At the PBEsol+D3 level, SnPbNa$_{2}$Cl$_{6}$ [R3, No. 146] shows a harmonic mean of the directional hole effective masses of 2.485 m0, a Voigt–Reuss–Hill shear modulus of 5.35 GPa, a modulus of elasticity (Hill average) of 14.81 GPa, an elastic stiffness c11 of 35.86 GPa and an elastic stiffness c12 of 24.82 GPa. At the HISS level, TiNbP2 [P-3m1] shows a lowest optical-branch frequency at the BZ center (negative for an imaginary mode) of 225.2 1/cm. According to PET-MAD-S 1.6 (machine-learned potential), Zr$_{4}$Si$_{3}$Ge [Pm, No. 6] has a Voigt–Reuss–Hill shear modulus of 82.87 GPa, a modulus of elasticity (Hill average) of 203.5 GPa, a highest Gamma-point phonon wavenumber of the calculated cell of 379.9 1/cm, a mixing energy relative to ZrSi and ZrGe in the Pnma structure of 6.658 meV/atom, a ν$_{H}$ of 0.228 and a speed of sound (longitudinal, polycrystalline) of 6.246 km s⁻¹. According to r²SCAN, Ag$_{2}$Au$_{3}$ [Immm, No. 71] has a lowest optical-branch frequency at the BZ center (negative for an imaginary mode) of 47.83 1/cm. At the HSE12s level, SnHfPd$_{6}$ [Fm$\bar{3}$m, No. 225] shows a calculated energy band gap of 0.00 eV. According to r²SCAN, Mg$_{6}$SSe$_{2}$Te$_{3}$ [Pm, No. 6] has an a-axis lattice constant of 7.532 Å, a b-axis lattice constant of 4.357 Å, a lattice constant c of 10.63 Å, a theoretical density of 3.420 g cm⁻³, a mean NN distance of 2.594 Å and a conventional-cell β of 90.54 degrees. When unstrained CdS (P63mc) is measured, the band gap is 2.42 eV. According to mBJ, wurtzite CdS [P63mc] (-1.5% uniaxial strain along [1-100]) has a calculated energy band gap of 2.65 eV. According to optB86b-vdW, In$_{2}$ScYN$_{4}$ [P4/mmm, No. 123] (remark: doubtful) has a lowest optical-branch frequency at the BZ center (negative for an imaginary mode) of -83.32 1/cm. According to r²SCAN, Ga2PBi [I-42d] has a lowest optical-branch frequency at the BZ center (negative for an imaginary mode) of 54.27 1/cm. According to OFR2, Mg$_{2}$Ge$_{3}$O$_{8}$ [C2/m, No. 12] has a V/N of 10.4 Å3/atom. Experimentally, IrGe (Pnma) has a Debye temperature of 160 K (polycrystal, calorimetric, T^3 term of normal-state low-temperature heat capacity). At the MACE-MPA-0 (machine-learned potential) level, IrGe [P2$_{1}$3, No. 198] shows a speed of sound (longitudinal, polycrystalline) of 4.311 km s⁻¹, a shear sound speed (polycrystalline) of 1.798 km s⁻¹ and a θ$_{D}$ from the mean sound velocity of 247.4 K. At the HSE06 level, titanium orthosilicate (TiSiO$_{4}$) [Cmmm, No. 65] (at 10 GPa) shows a calculated minimum direct band gap of 2.700 eV.